DFT results

Calculations on cubic BaSnO3 (Pm-3m) with r2SCAN0 yield a C33 of 319 GPa, a C44 of 113 GPa and a C66 of 113 GPa.

Calculations on wolframite-type magnesium molybdate with HSE06+D3 yield a unit cell dimension a of 4.650 angstrom, a unit cell dimension b of 5.638 angstrom, a cell length c of 4.843 angstrom and a lattice angle β of 90.03 degrees.

Calculations on AlN (F-43m) with r2SCANh yield a formation energy of -1.63 eV per atom. In experiments on AlN (hexagonal, P63mc), the formation enthalpy is -1.648 eV/atom (298 K).

Calculations on BaV2O6·H2O (P212121, no. 19) with HSE06 yield a formation energy of -2.31 eV per atom.

With rev-vdW-DF2, we obtain for rocksalt nickelous oxide a local spin moment on Ni of 1.32 Bohr magnetons. In the lab, NiO (Fm-3m) shows an ordered moment of 2 μB (rock salt, for Ni).

Calculations on La5Si3 (I4/mcm, no. 140) with vdW-DF3-opt2 yield a unit cell dimension a of 7.968 angstrom and a cell length c of 13.675 angstrom. In experiments on it, a = 7.95, c = 14.04 Å (Cr5B3 type).

With r2SCAN0, we obtain for CeCoIn5 (P4/mmm, no. 123) a unit cell dimension a of 4.726 angstrom and a cell length c of 7.487 angstrom. When it is measured, a = 4.613, c = 7.551 Å (tetragonal).

With revPBE, we obtain for Sr (Fm-3m) a mean atomic volume of 57.5 A^3/atom. Measurements on it find a volume of 56.32 Å³/atom (diffraction).

Calculations on titanium aluminium carbide 312 MAX phase with PBE+D3 (remark: the same as without the splitting, since it is a metal in PBE+D3) yield an ω_max(Γ) with LO-TO splitting of 677 cm-1.

Calculations on BaY2ZnO5 (Pnma, no. 62) with r2SCAN+D3 yield an optical permittivity ε_opt of 4.20.

Calculations on wolframite-type indium orthotantalate with HSE06, corrected for spin-orbit coupling yield a calculated VBM–CBM gap of 5.33 eV.

With r2SCAN with independent particles and G0W0's gap, where absorption reaches 1 per μm, we obtain for chalcopyrite cadmium silicon diarsenide (single point on the r2SCAN geometry) a calculated optical band gap of 1.74 eV. In the lab, it shows a band gap of 1.55 eV (chalcopyrite).

With PBE0, we obtain for baghdadite (Ca3ZrSi2O9) an optical permittivity ε_opt of 2.97.

Calculations on samarium scandium oxide (Pnma, no. 62) with LDA yield a bulk modulus B_0 of 191 GPa.

Calculations on niobium tin carbide MAX phase with vdW-DF2 yield a formation energy of -0.23 eV per atom.

With r2SCAN, we obtain for BiMg2VO6 (Pnma) (remark: of the electrons alone, at long wavelengths) a refr. index of 1.94 and a birefringence magnitude of 0.147.

Calculations on CaZn2 (Imma, no. 74) with optB88-vdW yield a bulk modulus B_0 of 46 GPa.

With HSEsol, we obtain for wurtzite beryllium monoxide (P63mc, no. 186) a formation energy of -2.95 eV per atom. As measured, it has a formation enthalpy of -611 kJ/mol (298 K).

With B3LYP, we obtain for cubic Laves phase LuAl2 a unit cell dimension a of 7.787 angstrom. Experiment gives it a = 7.744 Å (powder XRD).

Calculations on Sr2InNbO6 (P21/c, no. 14) with HSE06+D3 yield a calculated direct gap E_g^dir of 5.59 eV.

With revTPSS, we obtain for inverse spinel cobalt gallate (Imma, no. 74) (remark: in its own antiferromagnetic order) a magnetization M of 0.00 μB/atom.

Calculations on bismuth orthogermanate (I-43d, no. 220) with vdW-DF3-opt2 yield a formation energy of -1.61 eV per atom.

Calculations on EuRu4Sb12 (Im-3, no. 204) with HSE06+D3 (remark: perhaps far from converged in the k-mesh) yield a Debye temperature T_D of 294 K. Measurements on it find a Debye temperature of 262 K (filled skutterudite, single crystal, calorimetric, fitted together with an Einstein mode).

Calculations on antimony arsenide (R3m, no. 160) with PBE0 yield a formation energy of 0.02 eV per atom.